At the r2SCAN+D3(BJ) level, Al2TeSe (#160) shows a calculated energy gap of 1.26 eV.
As measured, unstrained Cs2SnBr3I3 (cubic, Fm-3m) has a band gap of 1.43 eV. According to DFT-PBEsol, Cs2SnBr3I3 (R3m) (+2% biaxial strain in the (11-20) plane, other dimensions held) has a calculated energy gap of 0.51 eV.
At the PBE+D3(BJ) level, a two-dimensional crystal of Mo2W2STe7 (isotropic in-plane strain of +2.25%) shows a calculated energy gap of 0.00 eV.
At the DFT-HSE06 level, TeCl2 (#136) shows a calculated energy gap of 1.69 eV.
Measurements on Fe5B2Si (I4/mcm) find a band gap of 0 eV (metallic, no gap). According to DFT-r2SCAN, Fe5B2Si (I4/mcm) has a calculated energy gap of 0.00 eV.
In experiments on FeSi (P213), the band gap is 0.06 eV (B20, approximate value). According to DFT-HSE06, epsilon-FeSi (remark: doubtful: the step to a band edge, which was taken from another method's bands, may not hold here) has a calculated energy gap of 1.41 eV.
At the PBEsol+SOC level, rock-salt LaP (biaxially strained by +3% in the (001) plane) shows a calculated energy gap of 0.00 eV.
According to HSE03, a sheet of Zr3Se5S has a calculated energy gap of 1.14 eV.
According to GW (G0W0@PBEsol), BaMg2P2 (P-3m1) (+1.5% biaxial strain in the (0001) plane) has a calculated energy gap of 1.81 eV.
According to HSE06@PBE, MoW2O9 (#164) has a calculated energy gap of 1.91 eV.
According to GFN1-xTB (tight binding), GaB3N2P2 (Cm) (+2% biaxial strain in the (001) plane, other dimensions held) has a calculated energy gap of 0.00 eV.
In experiments on Al0.5In0.5N (alloy, wurtzite, P63mc), the optical gap is 2.56 eV (film, sputtered on sapphire, degenerate n-type 10^20-10^21 cm-3, Burstein-Moss shifted). At the DFT-PBE level, AlInN2 (#156) (uniaxially strained by +1% along [0001]) shows a calculated energy gap of 0.79 eV.
According to DFT-PBE, AlInYN3 (#164) (P-3m1-type order, 33% pairs of dissimilar atoms) has a calculated energy gap of 1.35 eV.
At the PBEsol+SOC level, ZrTiN2 (#123) (at 8 GPa) shows a calculated energy gap of 0.00 eV.
At the DFT-PBE level, Ni4GeSi (#187) (at the lattice parameters of Pt4GeSi) shows a calculated energy gap of 0.00 eV.
At the PBE0 level, AlIn2Sb2As (#156) (+2.4% biaxial strain in (0001), no Poisson relaxation) shows a calculated energy gap of 0.00 eV.
At the BLYP level, Zr3Si3N8 (R-3m) shows a calculated energy gap of 1.16 eV.
Experiment gives unstrained MgO (rocksalt, Fm-3m) a band gap of 7.5 eV (direct). According to GW (G0W0@LDA), MgO (#225) (uniaxially strained by +2% along [111]) has a calculated energy gap of 7.26 eV.
At the HSE03 level, Ga2PCl (#187) shows a calculated energy gap of 1.24 eV.
At the DFT-HSE06 level, TiHf3O8 (#115) (at the lattice parameters of Hf3ZrO8) shows a calculated energy gap of 3.74 eV.
According to rev-vdW-DF2, Pt5S3Se7 (#8) has a calculated energy gap of 0.00 eV.
According to DFT-HSE06, SnTiSr2O6 (#225) (at 4.5 GPa) has a calculated energy gap of 4.85 eV.
As measured, RbCl (Fm-3m) has a band gap of 8.2 eV (rocksalt, 80 K, direct, Γ15(3/2)-Γ1 interband threshold, optical absorption). At the GW (G0W0@PBE) level, rock-salt RbCl (Fm-3m) shows a calculated energy gap of 7.73 eV.
According to DFT-PBEsol, GaAl3P4 (#215) (biaxially strained by +1.6% in the (111) plane) has a calculated energy gap of 1.37 eV.
According to DFT-PBE, KCo2In9 (P6/mmm) (at 1 GPa) has a calculated energy gap of 0.00 eV.
At the DFT-PBEsol level, AlInGa2O6 (R3) shows a calculated energy gap of 2.64 eV.
In the lab, RuP2 (Pnnm) shows an optical gap of 0.8 eV (single crystal, 298 K, contains 0.85 wt% Sn from flux, optical absorption edge). At the HSE06@PBE level, marcasite-type RuP2 (Pnnm) shows a calculated energy gap of 0.96 eV.
In the lab, HfS2 (P-3m1) shows a band gap of 2.06 eV (an indirect gap, at 20 K, by optical transmittance and thermoreflectance, on a single crystal). At the PBE0@PBE level, 1T-HfS2 (#164) shows a calculated energy gap of 2.40 eV.
At the PBEsol+D3(BJ) level, Au3CuSn4 (C2/m) (+2% biaxial strain in the (001) plane) shows a calculated energy gap of 0.00 eV.
At the revPBE level, CuMgP (#62) (remark: doubtful: so small a gap may close between the k-points) shows a calculated energy gap of 0.08 eV.
At the GW (G0W0@PBE) level, SnSiC2 (P-4m2) shows a calculated energy gap of 1.75 eV.
At the DFT-PBEsol level, WTiCN (P-3m1) (-1.5% biaxial strain in the (0001) plane) shows a calculated energy gap of 0.00 eV.